crystal, space group, case, measured, functional, result
Ti2TaAgCd, "I4mm, tetragonal", -, -, r2SCAN, mass density 9.27 g cm⁻³; energy relative to competing phases 31 meV per atom; atomisation energy per atom 4.28 eV per atom; Fermi-level density of states 0.83 per eV per atom
MgHgIn, "P4mm, tetragonal", -, -, r2SCAN, volume per atom 22.6 Å3/atom
CuPt-type In0.5Al0.5P, -, -, "In0.5Al0.5P (alloy, F-43m): smallest direct gap = 2.61 eV (film, 6e+17 carriers per cm³, p-type cladding layer in laser structure, photoreflectance)", HSE06, computed energy gap 2.03 eV
Sr2RhTaO6, "I4/m, tetragonal", -, -, r2SCAN, computed energy gap 1.56 eV
NaNH2, "Pmmn, orthorhombic", -, -, HSE06, computed energy gap 3.29 eV
KNbO3, "R3m, rhombohedral", -, "KNbO3 (orthorhombic perovskite, Amm2): formation enthalpy = -1336 kJ/mol (powder, 298 K, oxide melt solution calorimetry with thermochemical cycle)", r2SCAN, E_f -1.98 eV per atom
HBO2, Pna21, -, HBO2 (phase not stated): formation enthalpy = -794.25 kJ/mol (298.15 K), r²SCAN+rVV10, E_f -1.99 eV per atom
ScReB2, Pnma, substrate: AlN(0001), -, r2SCAN, misfit strain for the best simple lattice match to AlN(0001) 4.5 %; minimal coincident interface area (MCIA) with AlN(0001) at 2% tolerance 226 Å²
CuInSi2As4, "I-4, tetragonal", -, -, HSE06, computed energy gap 1.31 eV
In2Ge3Se2Cl2, "Cm, monoclinic", -, -, r²SCAN+rVV10, E_f -0.58 eV per atom
HfPI, Pmmn, -, -, r²SCAN+D4, minimum splitting between the top two valence bands near the VBM 0.16 eV; m_h* along the lightest direction 0.11 m_0; largest principal effective mass of holes 0.87 m_0; splitting between the top two valence bands at the VBM 0.21 eV; mean in-plane effective mass of electrons m_e* 1.00 m_0
ZnIn2SnTe4, "P3m1, trigonal", -, -, r²SCAN+rVV10, volume per atom 33.3 Å3/atom